Computed values

## VCu3Au4 [Pmma]
r2SCAN results
n(V 3d) per atom summed over filled states: 3.9
V 3d-band center vs. E_F (occupied states): -1.61 eV
n(Cu 3d) per atom summed over filled states: 9.8
Cu 3d-band center vs. E_F (occupied states): -2.56 eV
n(Au 5d) per atom summed over filled states: 9.7
Au 5d-band center vs. E_F (occupied states): -5.03 eV

## intermetallic BaAu10Al2 [Fmmm]
r2SCAN results
ε_2^inter(3 eV): 6.6
ε_2^inter(5 eV): 5.3

## thallium zirconium fluoride (Tl3ZrF7) [R3m]
r2SCAN results
m_h* (ab plane): 2.5 m₀
c-axis hole effective mass: 8.3 m₀

## SrCrO4 [P21/c]
r2SCAN results
energy spacing of the two uppermost valence bands: 0.00 eV

## ZrHSeI [R3m]
r2SCAN+rVV10 shifted to the HSE06 gap results
long-wavelength limit of the optical refractive index n_∞: 2.87
ε_inf: 8.21
RI at 589 nm: 3.18
Δn (long-wavelength limit): 0.158
birefringence Δn at 589 nm: 0.241
lowest photon energy with direct absorption coefficient α_dir ≥ 1 μm⁻¹: 2.63 eV

## calcium vanadium fluoride (CaVF5) [C2/c]
r2SCAN+U results
NN V–F separation: 1.89 Å
NN Ca–F separation: 2.21 Å

## intermetallic Fe8Co [I4/mmm]
r2SCAN results
net magnetic moment μ: 2.6 μB per atom

## InIBr4 [C2/c]
r2SCAN+rVV10 shifted to the HSE06 gap results
n_b(589 nm): 1.86
refractive index (589 nm, 11° from c): 1.87
refractive index at 589 nm for light polarized at 18° to a: 2.58

## tin iridium sulfide (SnIrS3) [P21/m]
r2SCAN+rVV10 results
DOS at the Fermi level: 0.29 per eV per atom

## nickel vanadium oxide (Ni3V2O8) [Cmce]
HSE06 results
calculated smallest valence-to-conduction band separation at the same k-point: 4.01 eV
experimental value: band gap 2.35 eV (Kagome staircase, commensurate antiferromagnetic state, single crystal, 1.6 K, optical absorption)

## lanthanum americium nitride (LaAm2N3) [C2/m]
r2SCAN results
NN Am–N separation: 2.46 Å
NN La–N separation: 2.62 Å

## strontium magnesium zinc fluoride (SrMgZnF6) [P-31c]
HSE06 results
calculated band gap: 7.9 eV